Computed values

Experimentally, Eu2Si (Pnma) has a volume of 30.87 Å³/atom (diffraction). Calculations on Eu2Si in Pnma with HSEsol yield a mean atomic volume of 30.0 Å3/atom. Calculations on trigonal Cu2RaGeS4 in P3121 with a calculation of effective masses (r²SCAN on HSE06's structure, without spin-orbit coupling) yield an energy separation between the highest and second-highest valence bands at the VBM k-point of 0.05 eV. Calculations on tetragonal Ti3ZrBa4O12 in I4mm with DFT (r2SCAN) yield a ρ of 6.06 g cm⁻³, an energy relative to competing phases of 7 meV per atom and a cohesive energy per atom of 6.55 eV/atom. Calculations on tetragonal Pd6MnZr in P4/mmm with DFT (r2SCAN) (remark: the magnetic order is undecided) yield a max. atomic moment of 4.26 μB, a saturation magnetization of 0.43 T, a magnitude of the spin polarisation P at the Fermi energy of 7 % and an energy of the lowest non-ferromagnetic order relative to the ferromagnetic state of -2 meV per magnetic atom. Calculations on the (010) surface of monoclinic Ti5CaO11 in P21/c with DFT (r2SCAN) yield a surface energy of 1.07 J/m². As measured, GaAg9Se6 (P213) has a volume of 21.52 Å³/atom (diffraction). With r²SCAN+rVV10, we obtain for cubic GaAg9Se6 in P213 a mean atomic volume of 21.4 Å3/atom. Calculations on tetragonal NiTi2Si2 in P4/mbm with DFT (r2SCAN) yield a formation energy of -0.76 eV/atom. Calculations on Dy3CrO6 in R-3 with hybrid DFT (HSE06) (remark: 4f levels left out) yield a theoretical band gap Eg of 4.81 eV. With DFT (r2SCAN), we obtain for tetragonal NiCs2O2 in I4/mmm a max. atomic moment of 1.27 μB, a saturation magnetization of 0.00 T and an energy of the lowest non-ferromagnetic order relative to the ferromagnetic state of -5 meV per magnetic atom. With DFT (r2SCAN), we obtain for the (100) surface of half-Heusler BiPdSc (remark: on (100), S next to Pd and Sc, H to Pd) an energy barrier for H2S dissociation from the molecularly adsorbed state (r²SCAN) of 0.16 eV. With HSE06+D3, we obtain for orthorhombic PtPS in Pbcn a mean atomic volume of 17.6 Å3/atom. With DFT (r2SCAN), we obtain for cubic Mn7YO12 in Im-3 a ρ of 5.45 g cm⁻³, an energy relative to competing phases of 45 meV per atom, a cohesive energy per atom of 5.34 eV/atom and a N(EF) of 0.16 per eV per atom. Calculations on orthorhombic Sc2YSi4 in Cmcm with DFT (r2SCAN) yield a formation energy of -0.70 eV/atom. Calculations on orthorhombic Zn2Cu3Ca2 in Cmcm with r²SCAN+rVV10 yield an average surface energy of the equilibrium crystal shape of 1.09 J/m², a fraction of the Wulff shape covered by the predominant {hkl} family of 36 %, a flatness of the minimum-surface-energy crystal shape of 1.013, an elongation of the equilibrium crystal shape of 1.03, a Wulff shape sphericity Ψ of 0.96 and a nanoparticle formation energy (size 5 nm) of 0.014 eV/atom. Calculations on triclinic W8ZrSc7Sr16O48 in P1 with r²SCAN+U yield a mean atomic volume of 13.1 Å3/atom. With DFT (PBEsol), we obtain for the (110) surface of orthorhombic Ni3B in Pnma (treated as non-magnetic) a WF of 5.28 eV.